First-principles data

[r2SCAN] RaAu2Si2 (space group I4/mmm): energy of formation = -0.3 eV per atom
[r2SCAN] hexagonal LiPbF₃ (space group P6₃, No. 173): energy of formation = -2.8 eV per atom
[r2SCAN] orthorhombic UO₃ (space group Pnma, No. 62): volume = 14 Å³ per atom [lab value: UO3 (Pm-3m): volume 17.82 Å³/atom (diffraction)]
[PBEsol] hexagonal LuPt₂B (space group P6₂22, No. 180): density = 15.44 g/cm³, states at Fermi level = 0.20 per eV per atom